First-principles data

1. Ag<sub>3</sub>P<sub>11</sub> (Cm, monoclinic): HSEsol calculated bandgap 1.5 eV
2. Zr<sub>3</sub>W<sub>2</sub> (I4/mmm, tetragonal), +1.6% uniaxial strain along [001]: DFT (PBEsol) calculated bandgap 0.0 eV
3. Cu<sub>6</sub>MgGe (Cmmm, orthorhombic), P4/mmm order: DFT (PBEsol) calculated bandgap 0.0 eV
4. MnFeHfGa<sub>2</sub> (I-4m2, tetragonal), on the lattice of MnFeHfSi2: HSE06 hybrid DFT (remark: doubtful: it relaxed to a cell whose proportions differ from the given one's by over 8%) calculated bandgap 0.0 eV
5. TiRhCu<sub>2</sub> (I4/mmm, tetragonal), +3% uniaxial strain along [100]: HSE06 hybrid DFT calculated bandgap 0.0 eV
6. γ-GaSe, +1.5% uniaxial strain along [11-20]: r²SCANh calculated bandgap 1.8 eV [lab value: unstrained GaSe (R3m): band gap 2.1 eV (Photoluminescence)]
7. Rh<sub>2</sub>CuAl<sub>4</sub> (I4/mmm, tetragonal): r²SCAN+rVV10 calculated bandgap 0.0 eV
8. Zn2GeAs3 (Cm), on the lattice of Zn2SnAs3: r2SCAN meta-GGA calculated bandgap 0.0 eV
9. Rb<sub>2</sub>Cu<sub>2</sub>TiS<sub>4</sub> (P4<sub>2</sub>/mcm, tetragonal), +1% biaxial strain in the (001) plane, other dimensions held: DFT (PBEsol) calculated bandgap 1.6 eV [lab value: unstrained Rb2Cu2TiS4 (P42/mcm): band gap 2.19 eV (optical absorption)]
10. TaNbBi<sub>2</sub>P<sub>2</sub> (Pm, monoclinic): HSE06 hybrid DFT calculated bandgap 0.0 eV
11. LuCdSn<sub>2</sub> (P4/nmm, tetragonal): HSE06 hybrid DFT calculated bandgap 0.0 eV
12. RuO4 (C2/c), +1% biaxial strain in the (001) plane: GW (G0W0 from r²SCAN) calculated bandgap 4.9 eV
13. SO<sub>2</sub> (Aea2, orthorhombic): GLLB-SC calculated bandgap 4.8 eV
14. KNaMnH<sub>6</sub> (P4/nmm, tetragonal): HSE06+SOC calculated bandgap 4.0 eV
15. MnCo<sub>2</sub>Zn (Fm-3m, cubic): HSE06 hybrid DFT calculated bandgap 0.0 eV
16. K<sub>3</sub>Ag<sub>3</sub>SbAs (R3m, rhombohedral), at 3 GPa: evGW0@PBEsol calculated bandgap 1.5 eV
17. CuHg<sub>2</sub>GaSe<sub>4</sub> (C2, monoclinic): DFT-LDA calculated bandgap 0.0 eV
18. CuIn<sub>4</sub> (Im-3m, cubic): r2SCAN meta-GGA calculated bandgap 0.0 eV
19. Ag<sub>4</sub>Tl<sub>4</sub>S<sub>6</sub>TeSe (P1, triclinic): HSE06 hybrid DFT calculated bandgap 0.3 eV
20. Ta2O5 (C2/m): GW (G0W0 from HSE06) calculated bandgap 5.6 eV [lab value: Ta2O5 (Amm2): band gap 4.0 eV (powder, diffuse reflectance)]
21. W<sub>2</sub>CoPt (Pmmm, orthorhombic): PBEsol+DMFT calculated bandgap 0.0 eV
22. ZrTiSnSe<sub>6</sub> (P3m1, trigonal): HSE06 hybrid DFT (remark: doubtful) calculated bandgap 0.7 eV
23. PbCrF<sub>4</sub> (C2/m, monoclinic): optPBE-vdW calculated bandgap 1.4 eV
24. AcFeO6Br (P312), on the lattice of AcFeO6I: MGGAC calculated bandgap 0.2 eV